1. Pt3PdSi4 (space group #6), silicon-site arsenic (site 1 of 4), 6.25% As: DFT (PBE) a 5.669 angstrom, cell length b 3.613 angstrom, c-axis lattice parameter 6.040 angstrom, mean dopant-site bond length (CN = 8) 2.709 angstrom, volume change per atom 1.094 %
2. GeBiInTe4, 2D slab, under +1% of biaxial strain in its plane: DFT-LDA (remark: doubtful) electron affinity 4.8 eV
3. TiSn2S4Se2 (space group #8), 2D slab, 1 layer: PBE+D3(BJ) cleaving energy 0.4 J/m2
4. BaSrZrGeO6 (space group #216), neutral vacancy on the strontium sublattice, 40-atom cell: DFT-LDA calculated largest spacing between adjacent energy levels near the Fermi level 4.012 eV, calculated energy gap between occupied and unoccupied states 0.000 eV
5. ordered InP0.5As0.5 (space group #160), (11-20)-oriented surface, 4.3 Å film: DFT (PBE) VBM depth below vacuum 5.3 eV
6. Ca2Zn2S3Se (space group P3m1), (11-20) surface, 8.3 Å film: HSE06@PBE VBM depth below vacuum 5.9 eV
7. rock-salt lithium bromide (space group #225), neutral vacancy on the bromine sublattice, 54-atom cell: DFT (PBE) total spin moment per cell 1 Bohr magnetons, largest on-site spin moment 0.012 Bohr magnetons
8. Ru5Ni (space group #31), (100)-oriented surface, 5.4 Å film: DFT (PBE) surface energy 3.0 J/m2
9. HfZr3Ti2N6 (space group #164), neutral vacancy on the zirconium sublattice (site 1 of 2), 48-atom cell, from the pure elements: DFT (PBEsol) E_f 3.1 eV
10. Ba3Al2Si2 (space group #71): DFT (r2SCAN) (remark: doubtful: it includes the strain energy of another functional's geometry) ΔE_f -0.5 eV per atom
11. ordered Si0.5Ge2.5N4 (space group #6), neutral copper in an interstitial position, 28-atom cell, from the pure elements: PBE+D3(BJ) (remark: doubtful: it includes the strain energy of another functional's geometry) E_f 2.7 eV
12. Pt2CdSn (space group P-6m2): DFT-LDA bulk modulus 145 GPa
13. alpha-platinum dioxide (space group #164), 2D slab, 4 layers: HSE06@PBE electron affinity 5.1 eV
14. NbMo3S8 (space group P-6m2), neutral Mo vacancy (site 1 of 2), 36-atom cell: DFT-LDA (remark: doubtful) electronic DOS in a window of about ±0.4 eV centered on the Fermi energy 0.414 states/eV per atom
15. ordered Ga0.5Al0.5Sb (space group #12), neutral hydrogen in an interstitial position, 32-atom cell: PBE+D3 electronic DOS in a window of about ±0.4 eV centered on the Fermi energy 0.387 states/eV per atom
16. HfSe (space group #187), (11-20)-oriented surface, 5.2 Å film: rSCAN calculated band gap 0.0 eV
17. SbTe2I (space group #51), (001)-oriented surface, 11.3 Å film: DFT (PBEsol) electronic DOS in a window of about ±0.2 eV centered on the Fermi energy 0.232 states/eV per atom
18. ordered CsBr0.5I0.5 (space group #123): MACE-MPA-0 (machine-learned potential) G_VRH 5.39 GPa, isotropic Young's modulus in the Voigt–Reuss–Hill (VRH) scheme 13.90 GPa, stiffness matrix element C11 22.58 GPa, stiffness matrix element C12 4.65 GPa, stiffness matrix element C13 5.10 GPa, stiffness matrix element C33 24.31 GPa
19. cadmium indium selenide (space group #121), (101)-oriented surface, 5.3 Å film: DFT (PBEsol) VBM depth below vacuum 5.9 eV
20. FePtNi (space group #156), (11-20)-oriented surface, 6.7 Å film: DFT (PBE) electronic DOS in a window of about ±0.2 eV centered on the Fermi energy 0.981 states/eV per atom, spin polarization near the Fermi level -51.05 %, largest on-site spin moment 3.060 Bohr magnetons
21. ordered W0.5Mo0.5N (space group #156), (11-20)-oriented surface, 8.8 Å film: SevenNet-l3i5 (machine-learned potential) surface energy 1.2 J/m2
22. Fe4Co (space group I4/mmm): DFT (PBEsol) (remark: doubtful) electronic DOS in a window of about ±0.2 eV centered on the Fermi energy 0.623 states/eV per atom
23. CuAu-I-type MnPd, neutral antisite manganese on the palladium sublattice, 32-atom cell: DFT (PBE) mean outward displacement of first-shell atoms from the defect site -0.007 angstrom, maximum host-atom displacement Δr_max 0.063 angstrom
24. HfMoN2 (space group #187): PET-OMAD-S (machine-learned potential) stiffness matrix element C44 131.5 GPa, ν_H 0.308, polycrystalline longitudinal sound velocity 6.153 km s⁻¹, transverse sound velocity v_t of the polycrystalline aggregate 3.239 km s⁻¹, θ_D from elastic constants 492.0 K
25. ordered Ge0.75Si0.25 (space group #8), neutral vacancy on the germanium sublattice (site 6 of 9), 36-atom cell, Ge-rich: DFT (PBEsol) (remark: doubtful) E_f 2.1 eV
26. BiSb3Se6, Ti substituting for Sb (site 1 of 3) in a sheet, 1 in 6: DFT (r2SCAN) a 4.055 angstrom, cell length b 7.001 angstrom, thickness excluding van der Waals radii 6.956 angstrom, mean dopant-site bond length (CN = 6) 2.686 angstrom, per-atom area change ΔA/A_0 -1.365 %
27. silica (space group #4): SevenNet-0 (machine-learned potential) ΔE_f -2.8 eV per atom [observed: SiO2 (P3121): formation enthalpy = -910.9 kJ/mol (298 K, Kubaschewski thermochemical tables)]
28. HfZr2N3 (space group #164), (10-10)-oriented surface, 8.4 Å film: WC electron work function 3.3 eV
29. hexagonal yttrium disilicide, neutral vacancy on the silicon sublattice, 24-atom cell: PW91 electronic DOS in a window of about ±0.4 eV centered on the Fermi energy 0.464 states/eV per atom
30. ZB gallium arsenide, (110)-oriented surface, 16.1 Å film: DFT (r2SCAN) calculated band gap 1.2 eV [observed: bulk GaAs (sphalerite, F-43m): band gap = 1.43 eV (at Γ)]
31. In5GaTe4Se2, 2D slab: SCAN VBM depth below vacuum 5.7 eV
32. beta-silicon nitride (space group #176), neutral vacancy on the silicon sublattice, 28-atom cell: DFT (PBEsol) (remark: doubtful: the moment doesn't fit the electron count, so bands are partly filled on this k-mesh) total spin moment per cell 3.75 Bohr magnetons, largest on-site spin moment 0.346 Bohr magnetons